Within r2SCAN+rVV10, BaVF6 (barium vanadium fluoride) [R-3m, No. 166] is found to have a heat of formation of -3.67 eV/atom.

Within optB88-vdW, NbN (niobium nitride) [Pm-3m, No. 221] is found to have a cell volume per atom of 12.9 A^3/atom. Measurements on NbN (Fm-3m) find a volume of 10.50 Å³/atom (diffraction).

Within r²SCAN, HfZr2O (hafnium zirconium oxide) [Cmmm, No. 65] (constrained to the HfTi2O lattice) is found to have a DOS near E_F (about ±0.2 eV) of 0.359 states/eV per atom, a mean Fermi speed of 5.763 10⁵ m/s, a direction-averaged ω_p of 5.000 eV and an orientation-averaged ρλ product of 12.82 10⁻¹⁶ Ω m².

Within SevenNet-0 (machine-learned potential), CoNiSn4 intermetallic [P4/mmm, No. 123] is found to have a bulk modulus B_0 of 86 GPa.

Within GGA-PBEsol, Mg6O3SSe2 [P1, No. 1] ((100) biaxial strain, ε = +2%) (remark: without LO-TO splitting) is found to have an ω_max(Γ) of 529 cm^-1.

Within r2SCANh, SnC [P42/mnm] (+0.5% uniaxial strain along [001]) is found to have a calculated direct gap E_g,dir of 1.768 eV.

Within GGA-PBEsol, Cu2ZrP2 (copper zirconium phosphide) [P-3m1, No. 164] is found to have a cell volume per atom of 15.0 A^3/atom.

B2C2Mg [Pnnm, No. 58] was studied in HSE, where its calculated direct gap E_g,dir equals 2.606 eV.

Within r²SCAN, CrRh intermetallic [P4/mmm, No. 123] is found to have a cell length a of 2.623 Å, a unit-cell edge length c of 3.662 Å, a crystal density of 10.21 g/cm³, a mean NN distance of 2.606 Å and a mean bond length at the Rh site for 12-fold coordination of 2.612 Å.

Within HSE, chalcopyrite As2SnZn is found to have a calculated band-gap energy of 0.70 eV. As measured, it has a band gap of 0.73 eV (chalcopyrite, 300 K).

ScInSe2 (scandium indium selenide) [P63/mmc, No. 194] ((0001) biaxial strain, ε = +1%) was studied in r2SCAN+rVV10, where its strain energy E_s equals 1.459 meV/atom and its mean in-plane stress σ_∥ (positive = tensile) equals 0.919 GPa.

Within GGA-PBEsol, Ge2MoSb2Zr [P4mm, No. 99] is found to have a heat of formation of -0.38 eV/atom.

Sc4AuAg3 intermetallic [P4/mmm, No. 123] was studied in PET-OMat-S (machine-learned potential), where its cell volume per atom equals 20.2 A^3/atom.

purple gold (Al2Au) (+2.4% biaxial strain in (001), no Poisson relaxation) was studied in GGA-PBEsol, where its DOS near E_F (about ±0.2 eV) equals 0.313 states/eV per atom, its mean Fermi speed equals 10.76 10⁵ m/s, its strain energy E_s equals 14.96 meV/atom and its mean in-plane stress σ_∥ (positive = tensile) equals 5.254 GPa.

Within MACE-MPA-0 (machine-learned potential), La2AuAl7 intermetallic [P-4m2, No. 115] is found to have an elastic stiffness constant C44 of 29.38 GPa, a Hill-averaged Poisson ratio of 0.319, a longitudinal wave speed c_L in a polycrystal of 4.914 km/s, a transverse sound velocity v_t of the polycrystalline aggregate of 2.534 km/s and an elastic-constant Debye temperature T_D of 307.1 K.

Within r²SCAN, AlAs2Ga2InN2 [Pm, No. 6] ((001) biaxial strain, ε = +3%) (remark: without LO-TO splitting) is found to have an ω_max(Γ) of 555 cm^-1.

B1 CdSe ((110) biaxial strain, ε = -2.4%) was studied in vdW-DF-cx, where its DOS near E_F (about ±0.2 eV) equals 0.268 states/eV per atom, its mean Fermi speed equals 3.976 10⁵ m/s, its strain energy E_s equals 9.627 meV/atom and its mean in-plane stress σ_∥ (positive = tensile) equals -2.957 GPa.

ScInAl2N4 [C2/m] was studied in TASK, where its electron effective mass equals 0.61 m_0.

RbLi2F3 (rubidium lithium fluoride) [I4/mmm, No. 139] was studied in r2SCAN-L, where its heat of formation equals -2.95 eV/atom.

Ba2InSn3 intermetallic [Cm, No. 8] was studied in PET-OMat-S (machine-learned potential), where its cell volume per atom equals 34.6 A^3/atom.

K2NaAs (potassium sodium arsenide) [F-43m, No. 216] was studied in LDA, where its calculated direct gap E_g,dir equals 0.784 eV.

Within HSE, GeHfO8Sn2 [Cmm2, No. 35] is found to have a calculated direct gap E_g,dir of 3.671 eV.

AlWN3 (aluminum tungsten nitride) [Ama2, No. 40] was studied in r²SCAN, where its hole effective mass (harmonic mean over directions) equals 1.658 m_0.

Within PET-OMAD-S+D3(BJ) (machine-learned potential), BaBrS [Immm, No. 71] is found to have a heat of formation of -2.04 eV/atom.